Computed values

PBE gives HfO2 (P42/nmc) (-1% uniaxial strain along [001]) a volume per atom of 11.2 A^3/atom. In the lab, unstrained HfO2 (P21/c) shows a volume of 11.53 Å³/atom (diffraction).

PET-OMAD-S+D3(BJ) (machine-learned potential) gives α-Li3N a bulk elastic modulus of 60 GPa.